First-principles data

Q: What does GFN1-xTB (tight binding) give for rock-salt GeC in Fm-3m ((001) plane strained biaxially by -3%)?
A: The near-Fermi-level density of states (DOS, window half-width ≈ 0.2 eV) is 0.455 states/eV per atom, the mean Fermi velocity ⟨v_F⟩ is 5.203 10⁵ m/s, the strain energy per atom is 20.91 meV atom⁻¹ and the mean in-plane stress (negative in compression) is -11.44 GPa.

Q: What does DFT-HSE06 give for a sheet of Hf6S10TeSe (+3% biaxial strain in its plane)?
A: The ionisation energy is 6.45 eV.

Task: estimate the DFT-r2SCAN result for ZrSnGe4Si2O16 in Cm (-1.6% uniaxial strain along [001]).
Answer: distance from zirconium to the furthest atom in its first coordination sphere 2.103 Å and ⟨ε_⊥⟩ 0.453 %

Task: estimate the SevenNet-l3i5 (machine-learned potential) result for ZnSc2Se2Te2 in C2 (remark: without LO-TO splitting).
Answer: ω_max(Γ) 247 cm-1

Q: What does MACE-MPA-0+D3(BJ) (machine-learned potential) give for beta-InSe in P63/mmc ((0001) plane strained biaxially by +0.8%)?
A: The strain energy per atom is 1.024 meV atom⁻¹ and the mean in-plane stress (negative in compression) is 0.661 GPa.

Task: estimate the DFT-PBE result for rock-salt GaAs in Fm-3m.
Answer: bulk modulus B 73 GPa
Measurements on GaAs (F-43m) find a bulk modulus of 74.7 GPa.

Task: estimate the DFT-PBE result for full-Heusler Co2MnGa.
Answer: net magnetization 1.02 μB per atom
Experimentally, Co2MnGa (Fm-3m) has a saturation moment per atom of 1.012 μB (L21 full Heusler (Cu2MnAl type), magnetometry).

Q: What does DFT-PBEsol give for a freestanding sheet of Mo3S4Se2 (remark: doubtful)?
A: The CBM depth below vacuum is 3.74 eV.